First-principles data

Experimentally, GaTe0.5Se0.5 (alloy, monoclinic, C2/m) has a band gap of 1.8 eV (nanostructure, photoluminescence). rev-vdW-DF2 gives a 2D sheet of Ga2TeSe in P63mc (number of layers: 1) a theoretical band gap of 1.16 eV.
r2SCAN predicts that a neutral Cu interstitial in MnCr2GeS6 in R3 (30-atom cell) has a net spin moment of the cell of 31.97 μB and a largest spin moment on one atom of 4.310 μB.
PET-MAD-S 1.6 (machine-learned potential) gives Sn2HfSc3C2(11-20) surface in P3m1 (d_slab = 8.3 Å) a surface energy of 1.79 J/m².
mBEEF predicts that GaZn2La3(100) surface in Cmmm (d_slab = 10.5 Å) (remark: doubtful: it includes the strain energy of another functional's geometry) has a surface energy of 0.72 J/m².
r2SCAN gives La2GaSi5 in Amm2 a density of 4.999 g/cm³, a mean distance to the nearest neighbour of 2.658 Å and a mean distance from Si to its 6 nearest neighbours of 2.643 Å.
mBEEF predicts that Ni2TbP2 in I4/mmm (remark: doubtful: it includes the strain energy of another functional's geometry) has a formation energy of -0.98 eV per atom.
r2SCAN predicts that the Bi_Ag defect in chalcopyrite AlAgSe2 in I-42d (1-in-8 replacement) (remark: doubtful: the cells may differ in a second way, such as a distortion that only some of them made, so their differences needn't come from the stated change) has a mean distance from the doped site to its 4 nearest neighbours of 2.848 Å.
WC gives the Zn_Si defect (site 2 of 2) in 4H-SiC in P63mc (1-in-16 replacement) (remark: doubtful: the moment doesn't fit the electron count, so bands are partly filled on this k-mesh) a net spin moment of the cell of 0.559 μB and a largest spin moment on one atom of 0.056 μB.
When undoped TiMgO3 (R-3) is measured, the band gap is 3.7 eV (298 K). PBEsol+SOC predicts that the Ir_Ti defect in geikielite (TiMgO3) in R-3 (1-in-8 replacement) has a theoretical widest gap near the Fermi level of 1.475 eV and a theoretical gap between filled and empty levels of 0.249 eV.
r2SCAN predicts that the He_i^{0} defect in Na2KP in Pmmn (32-atom cell, chemical potentials of the pure elements) has a formation energy of 0.29 eV.
PBEsol predicts that the (11-20) surface of V2CSn MAX phase in P63/mmc (6.2 Å film) has a surface energy of 2.31 J/m².
PBEsol predicts that CoRuNb in P63/mmc has a lowest optical phonon at the zone centre (negative if imaginary) of 123.0 cm⁻¹.
PBEsol predicts that a neutral Cu vacancy (site 1 of 2) in AgCu6In in P-6m2 (24-atom cell) has a density of states within about 0.4 eV of the Fermi level of 0.289 states/eV per atom.
PET-OMAD-S (machine-learned potential) predicts that a neutral In-on-Bi antisite (site 1 of 2) in Ni2InBi in P-6m2 (36-atom cell, from the pure elements) has a formation energy of -0.40 eV.
r2SCAN gives a neutral Rh vacancy in Ca2Rh3P in R-3m (24-atom cell, from the pure elements) a formation energy of 1.27 eV.
r2SCAN+rVV10 gives the In_Ta defect in 1T-TaS2 (1-in-9 replacement) a substitution energy of 2.37 eV.